Calculated properties

Pd<sub>2</sub>CoNiO<sub>4</sub> (space group P2/m), uniaxially strained by -3% along [001] / DFT (PBEsol) / longest distance from Pd to its first shell of neighbours: 1.954 Å / mean transverse strain: 1.228 %
Bi<sub>2</sub>FeAlO<sub>6</sub> (space group P4/mmm), at 4.5 GPa / DFT (PBEsol) / lattice constant a: 3.733 Å / lattice constant c: 7.529 Å / density: 9.446 g/cm³ / mean distance to the nearest neighbour: 2.022 Å / shortest distance from O to its first shell of neighbours: 1.866 Å / longest distance from O to its first shell of neighbours: 1.894 Å
TiSnS4 (space group Imma), at 1 GPa / DFT (PBEsol) / longest distance from Sn to its first shell of neighbours: 2.593 Å / change in volume: -2.220 %
Li2RhGa (space group F-43m) / SevenNet-l3i5 (machine-learned potential) / volume: 13.6 Å³/atom; vs expt.: volume = 13.72 Å³/atom (diffraction)